First-principles data

GGA-PBEsol run on B1 HfN, (001) slab, 6.8 Å film finished: electronic DOS in a window of about ±0.2 eV centered on the Fermi energy = 0.329 states/eV per atom
GGA-PBE run on MnFe2Ni3 [Pmmm, orthorhombic] finished: electronic DOS in a window of about ±0.2 eV centered on the Fermi energy = 1.007 states/eV per atom, spin polarization near E_F = 24.48 %, largest atomic spin magnetic moment = 2.529 μB
r²SCAN run on TaSiC2 [R3m, rhombohedral] finished: electronic DOS in a window of about ±0.2 eV centered on the Fermi energy = 0.363 states/eV per atom, mean Fermi velocity ⟨v_F⟩ = 3.774 10⁵ m/s
PBE+D3(BJ) run on PbBi, (010) film, about 13 Å thick (on the ordered crystal's own axes), with Sn for the outermost Pb finished: electronic DOS in a window of about ±0.2 eV centered on the Fermi energy = 0.521 states/eV per atom
GGA-PBE run on L10 PdAu [P4/mmm, tetragonal] (remark: doubtful) finished: electronic DOS in a window of about ±0.2 eV centered on the Fermi energy = 0.646 states/eV per atom
AM05 run on GePb3C3Sn [P3m1, trigonal] finished: electronic DOS in a window of about ±0.2 eV centered on the Fermi energy = 0.148 states/eV per atom
GGA-PBE run on ZrTi2C3 [P-3m1, trigonal], (10-10) slab, 5.5 Å film finished: electronic DOS in a window of about ±0.2 eV centered on the Fermi energy = 0.792 states/eV per atom
RPBE run on SrAg2Hg [Cmcm, orthorhombic], (001) slab, 7.5 Å film finished: electronic DOS in a window of about ±0.2 eV centered on the Fermi energy = 0.530 states/eV per atom
r²SCAN run on B20 MnSi, (001) slab, 6.7 Å film finished: electronic DOS in a window of about ±0.2 eV centered on the Fermi energy = 0.541 states/eV per atom, spin polarization near E_F = -1.93 %, largest atomic spin magnetic moment = 3.228 μB
GGA-PBEsol run on FeCoNi [I4mm] finished: electronic DOS in a window of about ±0.2 eV centered on the Fermi energy = 1.133 states/eV per atom, mean Fermi velocity ⟨v_F⟩ = 2.626 10⁵ m/s, spin polarization near E_F = -66.39 %, G_Hill = 80.17 GPa, Young's modulus (Voigt–Reuss–Hill average) = 213.4 GPa, elastic stiffness c11 = 354.9 GPa; vs expt.: FeCoNi (alloy, Fm-3m): shear modulus = 65 GPa (isotropic average from single-crystal sound velocities), Young's modulus = 174 GPa (isotropic average from single-crystal sound velocities)
GGA-PBEsol run on NbV2Si6 [C222], (001) surface, 6.4 Å film finished: electronic DOS in a window of about ±0.2 eV centered on the Fermi energy = 0.983 states/eV per atom
RPBE run on W2CoB2 [Immm, orthorhombic] finished: electronic DOS in a window of about ±0.2 eV centered on the Fermi energy = 0.478 states/eV per atom